crystal  symmetry  theory  V/N [Å^3/atom]  lab value
manganese(II) selenate (MnSeO4)  Cmcm, #63  DFT-PBE  14  MnSeO4 (Pnma): volume 13.39 Å³/atom (diffraction)
ordered ZnS0.6Se0.4  C2, #5  PET-OMat-S+D3(BJ) (machine-learned potential)  21  -
ordered InAl0.5Ga0.5O3  R3, #146  DFT-r2SCAN  11  -
BiSbSe3  R3m, #160  SevenNet-0+D3(BJ) (machine-learned potential)  27  -